Formula, Symmetry, experiment, Functional, Result
zirconium ruthenium nickel silicide (Zr2RuNiSi2), "R-3m, #166", -, DFT (LDA), crystal density 6.535 g/cm^3; avg. NN distance rNN 2.486 Å; unit-cell parameter a 3.914 Å; c-axis lattice parameter 22.89 Å; avg. NN distance at the Zr site (7 neighbors) 2.704 Å
intermetallic LaZn, "Pm-3m, #221", a = 3.76 Å (diffraction), DFT-PBEsol, crystal density 6.763 g/cm^3; avg. NN distance rNN 3.194 Å; unit-cell parameter a 3.688 Å; avg. NN distance at the La site (8 neighbors) 3.194 Å
zinc-blende CdSe, -, "density 5.674 g/cm³ (sphalerite), a = 6.077 Å (zinc blende, perpendicular to surface, X-ray diffraction)", DFT-r2SCAN, crystal density 5.496 g/cm^3; avg. NN distance rNN 2.658 Å; unit-cell parameter a 6.139 Å; avg. NN distance at the Se site (4 neighbors) 2.658 Å
intermetallic RuCo3Ni, "R3m, #160", -, DFT-r2SCAN, crystal density 9.696 g/cm^3; avg. NN distance rNN 2.489 Å; unit-cell parameter a 2.546 Å; c-axis lattice parameter 30.80 Å; avg. NN distance at the Ru site (12 neighbors) 2.571 Å
intermetallic LiAgGa2, "P2/m, #10", -, DFT-r2SCAN, crystal density 6.596 g/cm^3; avg. NN distance rNN 2.743 Å; unit-cell parameter a 4.947 Å; b 5.562 Å; c-axis lattice parameter 7.158 Å; lattice parameter β (conventional cell) 102.8 deg
Cd4Mg2SeS5, P3m1, -, DFT-PBEsol, crystal density 4.160 g/cm^3; avg. NN distance rNN 2.497 Å; unit-cell parameter a 4.110 Å; c-axis lattice parameter 20.12 Å; avg. NN distance at the Mg site (4 neighbors) 2.473 Å
aluminum gallium nitride (Al3GaN4), "P3m1, #156", -, DFT-PBEsol, crystal density 4.013 g/cm^3; avg. NN distance rNN 1.902 Å; unit-cell parameter a 3.130 Å; c-axis lattice parameter 20.16 Å; avg. NN distance at the Al site (4 neighbors) 1.899 Å
MnPt2CoB2, Cm, -, DFT-PBEsol, crystal density 13.68 g/cm^3; avg. NN distance rNN 2.106 Å; unit-cell parameter a 7.498 Å; b 4.513 Å; c-axis lattice parameter 5.299 Å; lattice parameter β (conventional cell) 134.6 deg
lead tin titanium oxide (Pb2SnTiO6), "I4mm, #107", -, DFT-PBEsol, crystal density 8.698 g/cm^3; avg. NN distance rNN 2.073 Å; unit-cell parameter a 5.653 Å; c-axis lattice parameter 8.088 Å; avg. NN distance at the Sn site (6 neighbors) 2.063 Å
lead titanium oxide (PbTiO3), "Amm2, #38", PbTiO3 (P4mm): density 7.9 g/cm³ (single crystal), DFT-PBEsol, crystal density 8.151 g/cm^3; avg. NN distance rNN 1.988 Å; unit-cell parameter a 3.892 Å; b 5.586 Å; c-axis lattice parameter 5.680 Å; avg. NN distance at the Ti site (6 neighbors) 1.988 Å
intermetallic RuAl3, "P-6m2, #187", -, DFT-PBEsol, crystal density 5.005 g/cm^3; avg. NN distance rNN 2.600 Å; unit-cell parameter a 2.884 Å; c-axis lattice parameter 8.382 Å; avg. NN distance at the Ru site (6 neighbors) 2.521 Å
Sn4SeTe3, R-3m, -, DFT-PBE, crystal density 6.162 g/cm^3; avg. NN distance rNN 3.143 Å; unit-cell parameter a 4.471 Å; c-axis lattice parameter 43.73 Å; avg. NN distance at the Sn site (6 neighbors) 3.161 Å
molybdenum carbide (MoC2), "P6222, #180", -, DFT (LDA), crystal density 7.891 g/cm^3; avg. NN distance rNN 2.113 Å; unit-cell parameter a 4.028 Å; c-axis lattice parameter 5.390 Å; avg. NN distance at the C site (10 neighbors) 2.248 Å
Sn3SSe4Te, "P3m1, #156", -, PBE+D3(BJ), crystal density 5.934 g/cm^3; avg. NN distance rNN 2.733 Å; unit-cell parameter a 3.842 Å; c-axis lattice parameter 18.21 Å; avg. NN distance at the Sn site (6 neighbors) 2.749 Å
indium copper sulfide (InCuS), "Pma2, #28", -, rVV10, crystal density 4.744 g/cm^3; avg. NN distance rNN 2.342 Å; unit-cell parameter a 7.003 Å; mean first-shell distance ⟨R⟩ for the S site 2.172 Å
cadmium hafnium tin oxide (Cd2HfSnO6), "R3, #146", -, DFT-PBE, crystal density 7.901 g/cm^3; avg. NN distance rNN 2.106 Å; unit-cell parameter a 5.588 Å; c-axis lattice parameter 14.41 Å; avg. NN distance at the Cd site (3 neighbors) 2.237 Å